SrAu2In2 (Pnma): calculated and measured properties

Volume. Calculations give 24.34 Å³/atom with r2SCAN+rVV10, 24.18 Å³/atom with DFT-PBEsol, 24.69 Å³/atom with r2SCANh and 24.8 Å³/atom with DFT-r2SCAN. Experiment gives 24.10 Å³/atom (273 K, diffraction).